DFT results

Crystal & Space group & Case & Theory & Result & lab value \\
\hline
ScGe2SbTe5 & P3m1 & -0.5% biaxial strain in the (10-10) plane & rev-vdW-DF2 & average volume per atom 29.0 A^3/atom & - \\
wurtzite AlSb & - & - & PW91 & K_0 50 GPa & AlSb (F-43m): bulk modulus 56 GPa \\
δ-Ni2Si & - & - & PBEsol & a-axis length 4.907 angstrom; cell parameter along the b axis 3.703 angstrom; c lattice constant 7.011 angstrom; ρ 7.585 g/cm3; avg. NN distance r_NN 2.302 angstrom & a = 7.061, b = 4.992, c = 3.741 Å (orthorhombic Co2Si-type, 300 K, Pbnm setting, powder x-ray diffraction, on the paper's own axes), density 7.2 g/cm³ (290 K) \\
tetragonal Ta2LaLiO7 & I-4m2, #119 & - & PET-OMat-S (machine-learned potential) & average volume per atom 14.0 A^3/atom & - \\